First-principles data

At the r²SCAN+D3(BJ) level, NbNO<sub>2</sub>F<sub>6</sub> in C2/m, No. 12 (at p = 0.5 GPa) (remark: doubtful) shows a unit-cell edge length a of 8.788 Å, a lattice parameter b of 5.929 Å, a c of 4.941 Å, a mean nearest-neighbour distance of 1.672 Å, a longest F–neighbour distance in the first coordination sphere of 1.910 Å and a volume strain ε<sub>V</sub> of -2.493 %.
At the LDA level, PtSr<sub>2</sub>CdO<sub>5</sub> in Immm, No. 71 shows an atomic volume of 14.0 A^3/atom.
According to r²SCAN, W<sub>2</sub>AlInO<sub>8</sub> in P-3m1, No. 164 (remark: doubtful) has a hole eff. mass (directional harmonic avg.) of 3.218 m_e.
According to HISS+SOC, NbRh3 in P63/mmc has an atomic volume of 14.1 A^3/atom. When NbRh3 (Pm-3m) is measured, the volume is 14.43 Å³/atom (diffraction).
According to GGA-PBEsol, RhAuGeS<sub>4</sub> in Imma, No. 74 has a calculated bandgap energy of 0.48 eV.
According to r²SCAN, Sc<sub>3</sub>Sb<sub>2</sub>Se in Immm, No. 71 has a unit-cell edge length a of 4.049 Å, a lattice parameter b of 5.773 Å, a c of 12.21 Å, a crystal density of 5.324 g/cm³ and a mean nearest-neighbour distance of 2.848 Å.
According to GGA-PBEsol, Hg<sub>3</sub>BeTe<sub>4</sub> in P-4m2, No. 115 has an atomic volume of 31.1 A^3/atom.
At the GGA-PBEsol level, CdAg<sub>2</sub>SiS<sub>4</sub> in I-42m, No. 121 shows a bulk elastic modulus of 69 GPa.
According to GW (G₀W₀@HSE06), SiGe<sub>5</sub>O<sub>12</sub> in Cm, No. 8 (at p = 6 GPa) has a calculated bandgap energy of 7.17 eV.
According to SevenNet-0 (machine-learned potential), ScYCO in R-3m, No. 166 has a ΔH<sub>f</sub> of -1.86 eV per atom.
At the HSE level, PtNi<sub>3</sub>Ti<sub>3</sub>Sb<sub>4</sub> in Cm, No. 8 shows a calculated E<sub>g</sub>^dir of 1.226 eV.
At the GGA-PBEsol level, ScCsS<sub>2</sub> in P6<sub>3</sub>/mmc, No. 194 shows a calculated bandgap energy of 1.53 eV.